Q: What does RPBE give for MnSiN2 in Pna21 (+1% (010) biaxial strain)?
A: The largest single-site spin moment (m_max) is 3.714 Bohr magnetons.

Task: estimate the PBE+D3(BJ) result for L-SbOF.
Answer: theoretical direct band gap 3.452 eV

Q: What does PBEsol give for Mg4ZnCdO6 in Pm (+0.5% (001) biaxial strain)?
A: The effective mass of electrons is 0.28 mₑ.

In experiments on TaRu (Pm-3m), the volume is 16.19 Å³/atom (diffraction).
Task: estimate the PET-OMat-S (machine-learned potential) result for B2 TaRu in Pm-3m.
Answer: V/N 15.9 A^3/atom

Q: What does rev-vdW-DF2 give for PtReS4 in P2/m?
A: The theoretical density is 7.819 g/cm^3, the average nearest-neighbor distance is 2.393 Å, the a-axis length is 5.123 Å, the lattice constant b is 3.335 Å, the lattice parameter c is 6.339 Å and the β (conventional cell) is 92.33 °.

Task: estimate the LDA result for a sheet of GeSe (+1.5% biaxial strain in its plane).
Answer: lowest zone-center optical phonon frequency (negative if imaginary) 71.54 cm⁻¹

Q: What does PBE+U give for Eu3GeO5 in R3m?
A: The V/N is 17.0 A^3/atom.

Task: estimate the SevenNet-0 (machine-learned potential) result for Cu2InAlO4 in P-3m1.
Answer: bulk modulus B_0 139 GPa

Q: What does PBEsol give for CuCrO2 in C2/m?
A: The effective mass of electrons is 0.90 mₑ.

Task: estimate the PBE result for C15 CaPd2 in Fd-3m.
Answer: V/N 19.4 A^3/atom

Task: estimate the PBE result for ordered Sc0.75Ga0.25N in I4/mmm.
Answer: V/N 11.1 A^3/atom

Q: What does PET-OMAD-S (machine-learned potential) give for Ta6PbSn in Pm-3 (remark: without LO-TO splitting)?
A: The highest optical phonon frequency at Γ is 205 cm⁻¹.